ReMoS4 (P-6m2), at 2 GPa
functional: rev-vdW-DF2
lattice constant a: 3.140 Å
unit cell dimension c: 11.91 Å
ρ_calc: 6.698 g/cm3
average nearest-neighbor distance: 2.403 Å
shortest Mo nearest-neighbour distance: 2.403 Å
longest center-to-vertex distance in the Mo coordination polyhedron: 2.403 Å

SnCo4P (P-6m2), at 4 GPa
functional: DFT (PBE)
lattice constant a: 4.035 Å
unit cell dimension c: 5.074 Å
ρ_calc: 8.946 g/cm3
average nearest-neighbor distance: 2.358 Å
shortest Sn nearest-neighbour distance: 2.330 Å
longest center-to-vertex distance in the Sn coordination polyhedron: 2.682 Å

Ta2NbO6 (P-3m1), +1.2% biaxial strain in the (0001) plane
functional: DFT (PBE)
lattice constant a: 3.670 Å
unit cell dimension c: 8.070 Å
ρ_calc: 9.715 g/cm3
average nearest-neighbor distance: 2.099 Å
shortest Ta nearest-neighbour distance: 2.027 Å
longest center-to-vertex distance in the Ta coordination polyhedron: 2.236 Å

NbTaLi2O6 (C2), -3% biaxial strain in the (001) plane
functional: DFT (PBE)
lattice constant a: 4.947 Å
lattice constant b: 9.431 Å
unit cell dimension c: 5.136 Å
ρ_calc: 5.457 g/cm3
average nearest-neighbor distance: 1.986 Å
shortest Nb nearest-neighbour distance: 1.954 Å

InAlO3 (Cc)
functional: DFT (PBE)
lattice constant a: 9.895 Å
lattice constant b: 6.135 Å
unit cell dimension c: 5.450 Å
ρ_calc: 4.073 g/cm3
average nearest-neighbor distance: 1.839 Å
lattice angle β of the conventional cell: 110.7 deg

CrFe3Ag3O8 (C2/m)
functional: PBE+U
lattice constant a: 10.60 Å
lattice constant b: 6.072 Å
unit cell dimension c: 7.211 Å
lattice angle β of the conventional cell: 120.3 deg

Zn2Mn2Ca3P4 (C2/m)
functional: DFT (PBE)
lattice constant a: 6.990 Å
lattice constant b: 4.066 Å
unit cell dimension c: 15.37 Å
lattice angle β of the conventional cell: 90.10 deg

HfSi3O8 (Fmm2), at 3 GPa
functional: DFT (PBEsol)
lattice constant a: 5.433 Å
lattice constant b: 12.84 Å
unit cell dimension c: 13.68 Å
ρ_calc: 2.720 g/cm3
average nearest-neighbor distance: 1.630 Å

Fe6ZrGe6 (P6/mmm), spins alternating (0001) planes
functional: DFT (PBE)
lattice constant a: 5.070 Å
unit cell dimension c: 8.096 Å
ρ_calc: 7.944 g/cm3
average nearest-neighbor distance: 2.530 Å
observed: Fe6ZrGe6 (P6/mmm): a = 5.041, c = 8.027 Å (2 K, powder neutron diffraction)

InScN2 (P3m1), +0.75% biaxial strain in the (0001) plane
functional: DFT (PBEsol)
lattice constant a: 3.562 Å
unit cell dimension c: 5.403 Å
ρ_calc: 5.252 g/cm3
average nearest-neighbor distance: 2.114 Å
shortest N nearest-neighbour distance: 2.095 Å
longest center-to-vertex distance in the N coordination polyhedron: 2.182 Å

GaInY2Se6 (P-6m2)
functional: DFT (PBEsol)
lattice constant a: 4.409 Å
unit cell dimension c: 15.97 Å
ρ_calc: 5.163 g/cm3
average nearest-neighbor distance: 2.649 Å
shortest Ga nearest-neighbour distance: 2.536 Å
longest center-to-vertex distance in the Ga coordination polyhedron: 2.546 Å

Cr3Y4B6 (R-3m)
functional: DFT (PBE)
lattice constant a: 5.401 Å
unit cell dimension c: 21.43 Å

TiCoF6 (Fm-3m)
functional: DFT (PBEsol)
remark: not the ground state
lattice constant a: 7.713 Å
ρ_calc: 3.196 g/cm3
average nearest-neighbor distance: 1.887 Å

AlGaW4C2 (P-6m2), -0.5% uniaxial strain along [0001]
functional: DFT (PBEsol)
lattice constant a: 3.010 Å
unit cell dimension c: 13.34 Å
ρ_calc: 13.58 g/cm3
average nearest-neighbor distance: 2.273 Å
shortest W nearest-neighbour distance: 2.113 Å
longest center-to-vertex distance in the W coordination polyhedron: 2.114 Å

Ni3Pd3GeSi2 (P-6), at 16 GPa
functional: DFT (PBEsol)
lattice constant a: 6.020 Å
unit cell dimension c: 3.378 Å
ρ_calc: 9.775 g/cm3
average nearest-neighbor distance: 2.319 Å
shortest Ni nearest-neighbour distance: 2.264 Å
longest center-to-vertex distance in the Ni coordination polyhedron: 2.303 Å

Pt5Ca (P6/mmm), +1% biaxial strain in the (11-20) plane
functional: DFT (PBEsol)
lattice constant a: 5.343 Å
unit cell dimension c: 4.416 Å
ρ_calc: 15.59 g/cm3
average nearest-neighbor distance: 2.728 Å
shortest Pt nearest-neighbour distance: 2.634 Å
longest center-to-vertex distance in the Pt coordination polyhedron: 2.695 Å
observed: unstrained Pt5Ca (P6/mmm): a = 5.322, c = 4.368 Å

Zn2Ta (P63/mmc), +1% biaxial strain in the (0001) plane
functional: DFT (PBE)
lattice constant a: 5.111 Å
unit cell dimension c: 8.054 Å
ρ_calc: 11.36 g/cm3
average nearest-neighbor distance: 2.621 Å
shortest Ta nearest-neighbour distance: 2.914 Å
longest center-to-vertex distance in the Ta coordination polyhedron: 3.154 Å
observed: unstrained Zn2Ta (MgZn2 type (C14), P63/mmc): a = 5.07, c = 8.21 Å

VTaN2 (P-6), +1.5% uniaxial strain along [1-100]
functional: DFT (r2SCAN)
lattice constant a: 5.118 Å
unit cell dimension c: 5.554 Å
ρ_calc: 10.38 g/cm3
average nearest-neighbor distance: 2.039 Å
shortest Ta nearest-neighbour distance: 2.011 Å
longest center-to-vertex distance in the Ta coordination polyhedron: 2.128 Å

ZrMoCN (P3m1), -1.5% uniaxial strain along [0001]
functional: DFT (r2SCAN)
lattice constant a: 3.127 Å
unit cell dimension c: 5.546 Å
ρ_calc: 7.540 g/cm3
average nearest-neighbor distance: 2.228 Å
shortest C nearest-neighbour distance: 2.176 Å
longest center-to-vertex distance in the C coordination polyhedron: 2.371 Å

β-WB (Cmcm), at 10 GPa
functional: DFT (r2SCAN)
lattice constant a: 3.137 Å
lattice constant b: 8.396 Å
unit cell dimension c: 3.069 Å
ρ_calc: 15.99 g/cm3
average nearest-neighbor distance: 2.076 Å
shortest B nearest-neighbour distance: 1.847 Å
observed: WB (oC8, Cmcm): a = 3.19 Å (on the paper's own axes); WB (β, Cmcm) at ambient pressure: density 16 g/cm³

Sn2Pb4P2O13 (Imm2)
functional: DFT (PBEsol)
lattice constant a: 7.184 Å
lattice constant b: 7.198 Å
unit cell dimension c: 10.06 Å
ρ_calc: 8.534 g/cm3
average nearest-neighbor distance: 1.918 Å

orthorhombic MgSiN2 (Pna21), +2% biaxial strain in the (010) plane
functional: DFT (PBEsol)
lattice constant a: 5.382 Å
lattice constant b: 6.366 Å
unit cell dimension c: 5.094 Å
ρ_calc: 3.060 g/cm3
average nearest-neighbor distance: 1.836 Å
shortest Mg nearest-neighbour distance: 2.081 Å
observed: MgSiN2 (Pna21): a = 5.271, b = 6.469, c = 4.984 Å (10 K, time-of-flight neutron powder diffraction, on the paper's own axes); unstrained MgSiN2 (Pna21): density 3.12 g/cm³ (X-ray density, X-ray powder diffraction)

TaZrC2 (P4/mmm)
functional: DFT (PBEsol)
lattice constant a: 3.218 Å
unit cell dimension c: 4.538 Å
ρ_calc: 10.47 g/cm3
average nearest-neighbor distance: 2.269 Å

AlCuMn2 (Pmmm)
functional: DFT (PBEsol)
lattice constant a: 2.679 Å
lattice constant b: 3.547 Å
unit cell dimension c: 5.215 Å
ρ_calc: 6.716 g/cm3
average nearest-neighbor distance: 2.565 Å

IrCaS2O (Cmcm)
functional: DFT (r2SCAN)
lattice constant a: 3.603 Å
lattice constant b: 11.30 Å
unit cell dimension c: 8.013 Å
ρ_calc: 6.360 g/cm3
average nearest-neighbor distance: 2.267 Å
shortest Ir nearest-neighbour distance: 2.180 Å

WLaAs3 (R-3c)
functional: DFT (PBEsol)
lattice constant a: 7.234 Å
unit cell dimension c: 14.70 Å
ρ_calc: 8.191 g/cm3
average nearest-neighbor distance: 2.598 Å

Cu2ZnGeTe4 (I-42m), +0.8% biaxial strain in the (001) plane
functional: DFT (LDA)
lattice constant a: 5.961 Å
unit cell dimension c: 11.60 Å
ρ_calc: 6.247 g/cm3
average nearest-neighbor distance: 2.530 Å
shortest Cu nearest-neighbour distance: 2.500 Å
longest center-to-vertex distance in the Cu coordination polyhedron: 2.500 Å
observed: unstrained Cu2ZnGeTe4 (stannite, I-42m): density 6.067 g/cm³ (300 K, X-ray); unstrained Cu2ZnGeTe4 (I-42m): a = 5.95, c = 11.89 Å (powder X-ray diffraction)

ZrN (P63/mmc), -1% uniaxial strain along [1-100]
functional: DFT (PBE)
lattice constant a: 3.172 Å
unit cell dimension c: 5.504 Å
ρ_calc: 7.240 g/cm3
average nearest-neighbor distance: 2.284 Å
shortest Zr nearest-neighbour distance: 2.284 Å
longest center-to-vertex distance in the Zr coordination polyhedron: 2.301 Å
observed: unstrained ZrN (Fm-3m): density 7.32 g/cm³ (theoretical density)

SiGe (P-6m2), at 1.5 GPa
functional: DFT (PBE)
lattice constant a: 3.926 Å
unit cell dimension c: 12.98 Å
ρ_calc: 3.861 g/cm3
average nearest-neighbor distance: 2.407 Å
shortest Si nearest-neighbour distance: 2.379 Å
longest center-to-vertex distance in the Si coordination polyhedron: 2.426 Å

AlIn5P6 (Pm), -0.5% biaxial strain in the (001) plane
functional: DFT (PBE)
lattice constant a: 7.163 Å
lattice constant b: 4.138 Å
unit cell dimension c: 10.21 Å
ρ_calc: 4.317 g/cm3
average nearest-neighbor distance: 2.503 Å
shortest In nearest-neighbour distance: 2.542 Å

face-centered cubic Ti
functional: DFT (PBEsol)
lattice constant a: 4.060 Å
ρ_calc: 4.751 g/cm3
average nearest-neighbor distance: 2.871 Å
observed: Ti (P63/mmc): density 4.5 g/cm³ (wire); Ti (fcc, Fm-3m): a = 4.02 Å (film, nanostructure, nanocrystalline, initial growth stage, ion-beam sputtered)

Hf2CoPtSi4 (Pm)
functional: DFT (LDA)
lattice constant a: 5.998 Å
lattice constant b: 2.967 Å
unit cell dimension c: 6.722 Å
ρ_calc: 10.04 g/cm3
average nearest-neighbor distance: 2.437 Å
lattice angle β of the conventional cell: 90.40 deg